DFT results

Crystal, Symmetry, System, measured, Theory, Remark, Total magnetic moment per atom [Bohr magnetons per atom]
L10-ordered FePd, -, at 10 GPa, "Fe0.5Pd0.5 (alloy, Fm-3m) at ambient pressure: saturation moment per atom 1.604 μB", WC, -, 1.6
TiCl2, P-3m1, at 0.5 GPa, -, DFT-HSE06, doubtful, 0.1
MnFePt3Ni3, P4mm, -, -, PW91, -, 1.2
Co11Pd3, P3m1, -2.4% biaxial strain in the (0001) plane, -, DFT-PBEsol, -, 1.4
NbVSe4, P-6m2, -, -, DFT (LDA), -, 0.1
elpasolite Rb2KVF6, -, -, -, PBE+U, -, 0.2
CoNi2Cu, P-6m2, -, -, DFT-PBE, -, 0.7
Pb2FeTaO6, P4/mmm, +2.4% biaxial strain in the (001) plane, -, DFT (LDA), not the ground state, 0.3
Sr2NiAl6O12, R-3, -, -, DFT-r2SCAN, -, 0.1
Ta4Co6RhCu, Cm, -, -, DFT-PBE, -, 0.2
CuCd2ZnO4, Amm2, -, -, DFT-PBEsol, -, 0.1
VNb3S4Se4, P3m1, -, -, PBE+D3(BJ), -, 0.1